Ta (Im-3m), at 1.5 GPa by EAM (force field) → volume 18 Å³/atom [experiment: Ta (Im-3m) at ambient pressure: volume = 18.01 Å³/atom (diffraction)]
SnRu$_2$PbO$_6$ (R3, #146) by GGA-PBEsol (remark: doubtful) → density of states within about 0.2 eV of the Fermi level 0.301 states/eV per atom